r²SCAN+U shifted to the HSE06 gap predicts that Li3O4W (space group P-1) has a 589 nm refractive index along an indicatrix axis inclined at 13° to b of 2.07, a n at 589 nm along the indicatrix axis 31° from the crystallographic c axis of 2.35 and a n (λ = 589 nm, E at 31° to a) of 2.94.
r²SCAN shifted to the HSE06 gap gives Ag2HfO6Te (space group R3) an index of refraction at 589 nm for light polarized perpendicular to the c-axis of 2.11 and a RI at 589 nm (along c) of 2.07.
r²SCAN+rVV10 shifted to the HSE06 gap gives CsNdS4 (space group P4/nbm) an index of refraction at 589 nm for light polarized perpendicular to the c-axis of 2.53 and a RI at 589 nm (along c) of 2.22.
r²SCAN shifted to the HSE06 gap gives Na2O8S2 (space group P-1) a n (λ = 589 nm, E at 45° to a) of 1.52, a 589 nm refractive index along an indicatrix axis inclined at 9° to b of 1.52 and a n at 589 nm along the indicatrix axis 28° from the crystallographic c axis of 1.64.
r²SCAN+rVV10 shifted to the HSE06 gap gives C8H5NiS3Se2 (space group P21) a b-axis refractive index at 589 nm of 1.99, a n (λ = 589 nm, E at 15° to a) of 2.74 and a n at 589 nm along the indicatrix axis 24° from the crystallographic c axis of 4.92.
r²SCAN+rVV10 shifted to the HSE06 gap predicts that K2PuTbTe4 (space group P2/m) has a refractive index (589 nm, nearly ⊥ ab plane) of 2.45, a n (λ = 589 nm, E at 8° to a) of 2.82 and a b-axis refractive index at 589 nm of 2.95.
r²SCAN+rVV10 shifted to the HSE06 gap gives ThOBr (space group R-3m) an index of refraction at 589 nm for light polarized perpendicular to the c-axis of 3.19 and a RI at 589 nm (along c) of 1.72.
r²SCAN+rVV10 shifted to the HSE06 gap gives C16H20NiO10 (space group P-1) a n (λ = 589 nm, E at 48° to a) of 1.54, a 589 nm refractive index along an indicatrix axis inclined at 33° to b of 1.88 and a n at 589 nm along the indicatrix axis 38° from the crystallographic c axis of 2.08.
r²SCAN+U+rVV10 shifted to the HSE06 gap predicts that Cl6CsUV (space group P312) has an index of refraction at 589 nm for light polarized perpendicular to the c-axis of 1.71 and a RI at 589 nm (along c) of 1.67.
r²SCAN+U shifted to the HSE06 gap predicts that CrZrVO6 (space group P42nm) has an index of refraction at 589 nm for light polarized perpendicular to the c-axis of 2.96 and a RI at 589 nm (along c) of 3.09.
r²SCAN shifted to the HSE06 gap + spin-orbit coupling predicts that Br2Cl4PoRb2 (space group I4/m) has an index of refraction at 589 nm for light polarized perpendicular to the c-axis of 2.09 and a RI at 589 nm (along c) of 2.34.
r²SCAN+rVV10 shifted to the HSE06 gap gives NH4VO3 (space group Pbcm) a refractive index along the a axis at 589 nm of 1.98, a b-axis refractive index at 589 nm of 1.98 and a RI at 589 nm (along c) of 1.84. As measured, it has a refractive index of 1.828 (at 589 nm, least principal value) and a refractive index of 1.925 (powder, at 589 nm, greatest principal value, grain immersion in white light).
r²SCAN+rVV10 shifted to the HSE06 gap predicts that Ac2LiSe6U (space group R3) has an index of refraction at 589 nm for light polarized perpendicular to the c-axis of 2.87 and a RI at 589 nm (along c) of 2.82.
r²SCAN+U shifted to the HSE06 gap gives Co2O7V2 (space group P21/c) a n (λ = 589 nm, E at 38° to a) of 2.27, a n at 589 nm along the indicatrix axis 49° from the crystallographic c axis of 2.37 and a b-axis refractive index at 589 nm of 2.39.
r²SCAN shifted to the HSE06 gap gives Mg2NaNpO6 (space group R3) an index of refraction at 589 nm for light polarized perpendicular to the c-axis of 2.10 and a RI at 589 nm (along c) of 2.07.
r²SCAN shifted to the HSE06 gap gives NaNpO4 (space group Cmmm) a refractive index along the a axis at 589 nm of 2.14, a b-axis refractive index at 589 nm of 1.94 and a RI at 589 nm (along c) of 2.74.
r²SCAN+U shifted to the HSE06 gap predicts that NiB2S4O16 (space group C2/c) has a n at 589 nm along the indicatrix axis 24° from the crystallographic c axis of 1.60, a n (λ = 589 nm, E at 12° to a) of 1.61 and a b-axis refractive index at 589 nm of 1.63.
r²SCAN+rVV10 shifted to the HSE06 gap predicts that TlHoTe2 (space group R-3m) has an index of refraction at 589 nm for light polarized perpendicular to the c-axis of 3.37 and a RI at 589 nm (along c) of 3.45.
r²SCAN shifted to the HSE06 gap predicts that O4PSb (space group Cmcm) has a refractive index along the a axis at 589 nm of 1.99, a b-axis refractive index at 589 nm of 1.90 and a RI at 589 nm (along c) of 1.93.
r²SCAN shifted to the HSE06 gap predicts that CuSn(PO4)2 (space group P21/m) has a n (λ = 589 nm, E at 26° to a) of 1.66, a 589 nm refractive index along an indicatrix axis inclined at 24° to b of 1.72 and a n at 589 nm along the indicatrix axis 37° from the crystallographic c axis of 1.73.
r²SCAN shifted to the HSE06 gap + spin-orbit coupling gives Bi2Rb3S6Sc (space group C2/m) a refractive index at 589 nm normal to the ab plane of 2.71, a refractive index along the a axis at 589 nm of 3.36 and a b-axis refractive index at 589 nm of 3.36.
r²SCAN shifted to the HSE06 gap gives F6KRbRe (space group P-31c) an index of refraction at 589 nm for light polarized perpendicular to the c-axis of 1.49 and a RI at 589 nm (along c) of 1.48.
r²SCAN shifted to the HSE06 gap + spin-orbit coupling gives Cl6GaLiPb2 (space group R3) an index of refraction at 589 nm for light polarized perpendicular to the c-axis of 2.16 and a RI at 589 nm (along c) of 2.13.
r²SCAN+rVV10 shifted to the HSE06 gap predicts that BrSY (space group Pmmn) has a refractive index along the a axis at 589 nm of 2.20, a b-axis refractive index at 589 nm of 2.24 and a RI at 589 nm (along c) of 2.10.
r²SCAN+rVV10 shifted to the HSE06 gap predicts that Cl4I2Tl2Zr (space group C2/m) has a n (λ = 589 nm, E at 3° to a) of 2.27, a b-axis refractive index at 589 nm of 2.28 and a refractive index (589 nm, nearly ⊥ ab plane) of 2.32.
r²SCAN shifted to the HSE06 gap gives CaS4Y2 (space group Cmcm) a refractive index along the a axis at 589 nm of 2.51, a b-axis refractive index at 589 nm of 2.50 and a RI at 589 nm (along c) of 2.44.
r²SCAN+U shifted to the HSE06 gap predicts that Ba2CrNbO6 (space group P63/mmc) has an index of refraction at 589 nm for light polarized perpendicular to the c-axis of 2.26 and a RI at 589 nm (along c) of 2.30.
r²SCAN shifted to the HSE06 gap predicts that Cs2H2O4Si (space group P-1) has a n (λ = 589 nm, E at 45° to a) of 1.60, a 589 nm refractive index along an indicatrix axis inclined at 38° to b of 1.61 and a n at 589 nm along the indicatrix axis 34° from the crystallographic c axis of 1.64.
r²SCAN shifted to the HSE06 gap + spin-orbit coupling predicts that BaI4Tl2 (space group Cmmm) has a refractive index along the a axis at 589 nm of 2.33, a b-axis refractive index at 589 nm of 2.36 and a RI at 589 nm (along c) of 2.41.
r²SCAN shifted to the HSE06 gap gives LaNbO12P2S (space group Cc) a b-axis refractive index at 589 nm of 1.73, a n at 589 nm along the indicatrix axis 6° from the crystallographic c axis of 1.74 and a RI at 589 nm (almost normal to the bc plane) of 1.77.
r²SCAN shifted to the HSE06 gap gives FeH5Lu (space group Cmcm) a refractive index along the a axis at 589 nm of 2.58, a b-axis refractive index at 589 nm of 2.62 and a RI at 589 nm (along c) of 2.74.
r²SCAN+U shifted to the HSE06 gap gives Cr2GaInO6 (space group R3) an index of refraction at 589 nm for light polarized perpendicular to the c-axis of 2.14 and a RI at 589 nm (along c) of 2.13.